First-principles data

Ga<sub>3</sub>Al<sub>2</sub>As<sub>5</sub> [R3m] by DFT (PBE) (remark: without LO-TO splitting) -> highest zone-center phonon frequency 366 cm-1
MgZnSe<sub>2</sub> [R-3m], +2% uniaxial strain along [0001] by DFT (PBE) (remark: without LO-TO splitting) -> highest zone-center phonon frequency 255 cm-1
La<sub>2</sub>YAl<sub>3</sub>O<sub>9</sub> [P-3m1] by r2SCAN+D3(BJ)-ATM (remark: without LO-TO splitting) -> highest zone-center phonon frequency 824 cm-1
rocksalt lead(II) selenide [Fm-3m], -1% biaxial strain in the (001) plane by PET-MAD-S 1.6 (machine-learned potential) (remark: without LO-TO splitting) -> highest zone-center phonon frequency 59 cm-1; vs expt.: unstrained PbSe (Fm-3m): zone-centre TO phonon 44 cm⁻¹ (300 K)
Ga<sub>2</sub>TeSe, 2D slab by DFT-LDA (remark: without LO-TO splitting) -> highest zone-center phonon frequency 303 cm-1
SnPbSi [Cm] by PET-OMAD-S (machine-learned potential) (remark: without LO-TO splitting) -> highest zone-center phonon frequency 418 cm-1
CdZnSSe [R3m], +1% biaxial strain in the (0001) plane by DFT (r2SCAN) (remark: without LO-TO splitting) -> highest zone-center phonon frequency 275 cm-1
zincblende indium(III) antimonide by DFT (r2SCAN) (remark: without LO-TO splitting) -> highest zone-center phonon frequency 174 cm-1; vs expt.: highest zone-centre phonon 180 cm⁻¹ (zinc blende, Raman spectroscopy)
InGaNAs [R3m] by PET-MAD-S 1.6 (machine-learned potential) (remark: without LO-TO splitting) -> highest zone-center phonon frequency 556 cm-1
L10 TiGa [P4/mmm], +2.4% biaxial strain in the (001) plane, other dimensions held by DFT (PBEsol) (remark: without LO-TO splitting) -> highest zone-center phonon frequency 252 cm-1
AlLuO<sub>3</sub> [P3m1], on the lattice of ScLuO3 by DFT (PBE) (remark: without LO-TO splitting) -> highest zone-center phonon frequency 731 cm-1
AsGa<sub>2</sub>AlN<sub>4</sub> [P-4m2] by DFT (PBEsol) (remark: without LO-TO splitting) -> highest zone-center phonon frequency 674 cm-1
ZrBeSi [P63/mmc], -2% biaxial strain in the (11-20) plane by DFT-LDA (remark: without LO-TO splitting) -> highest zone-center phonon frequency 721 cm-1
WMoSe2Te2 [P3m1], +1.5% biaxial strain in the (0001) plane by PBE+D3(BJ) (remark: without LO-TO splitting) -> highest zone-center phonon frequency 316 cm-1
strontium [P6<sub>3</sub>/mmc] by CHGNet 0.3.0 (machine-learned potential) (remark: without LO-TO splitting) -> highest zone-center phonon frequency 87 cm-1
Y4PO4I [C2/m] by MACE-MPA-0 (machine-learned potential) (remark: without LO-TO splitting) -> highest zone-center phonon frequency 531 cm-1
MoTe2, sheet by DFT (PBE) (remark: without LO-TO splitting) -> highest zone-center phonon frequency 286 cm-1
Na2S [P63/mmc] by DFT (PBEsol) (remark: without LO-TO splitting) -> highest zone-center phonon frequency 273 cm-1
WC-type niobium mononitride, -0.5% uniaxial strain along [0001] by DFT (PBE) (remark: without LO-TO splitting) -> highest zone-center phonon frequency 531 cm-1
Mg2SSe [P3m1], -1% uniaxial strain along [0001] by DFT (PBEsol) (remark: without LO-TO splitting) -> highest zone-center phonon frequency 332 cm-1
VZr4Ti3Si8 [Pm] by MACE-MPA-0 (machine-learned potential) (remark: without LO-TO splitting) -> highest zone-center phonon frequency 398 cm-1
Ti<sub>4</sub>Ge<sub>3</sub>C [Pm] by PET-OMAD-S (machine-learned potential) (remark: without LO-TO splitting) -> highest zone-center phonon frequency 578 cm-1
wurtzite AlP [P63mc], +3% uniaxial strain along [1-100] by r2SCAN+D3(BJ)-ATM (remark: without LO-TO splitting) -> highest zone-center phonon frequency 434 cm-1
rocksalt sodium hydride by DFT (PBEsol) (remark: without LO-TO splitting) -> highest zone-center phonon frequency 520 cm-1; vs expt.: highest zone-centre phonon 500.3 cm⁻¹ (powder, zone-centre TO phonon)
AlB2-type TiB2 [P6/mmm] by DFT (r2SCAN) (remark: without LO-TO splitting) -> highest zone-center phonon frequency 895 cm-1
nickel monosilicide [Pmmn], -4.5% uniaxial strain along [001] by DFT (r2SCAN) (remark: without LO-TO splitting) -> highest zone-center phonon frequency 503 cm-1; vs expt.: NiSi (Pnma): highest zone-centre phonon 398 cm⁻¹ (film, Raman scattering at room temperature)
Sc2InBN4 [P4/mmm] by SevenNet-0 (machine-learned potential) (remark: without LO-TO splitting) -> highest zone-center phonon frequency 1098 cm-1
CoNiSnSi [P4mm] by DFT-LDA (remark: without LO-TO splitting) -> highest zone-center phonon frequency 352 cm-1
YAlN<sub>2</sub> [P3m1] by MACE-MPA-0 (machine-learned potential) (remark: without LO-TO splitting) -> highest zone-center phonon frequency 723 cm-1
YLuO<sub>3</sub> [P3m1] by DFT (PBE) (remark: without LO-TO splitting) -> highest zone-center phonon frequency 502 cm-1
Mg<sub>2</sub>SnSiO<sub>6</sub> [R3], -1.5% biaxial strain in the (0001) plane by DFT (PBE) (remark: without LO-TO splitting) -> highest zone-center phonon frequency 694 cm-1
silicon dioxide [Imma], +1.6% biaxial strain in the (100) plane, other dimensions held by Tersoff (force field) (remark: without LO-TO splitting) -> highest zone-center phonon frequency 1201 cm-1; vs expt.: unstrained SiO2 (rutile (stishovite), P42/mnm): highest zone-centre phonon 967 cm⁻¹ (Raman scattering)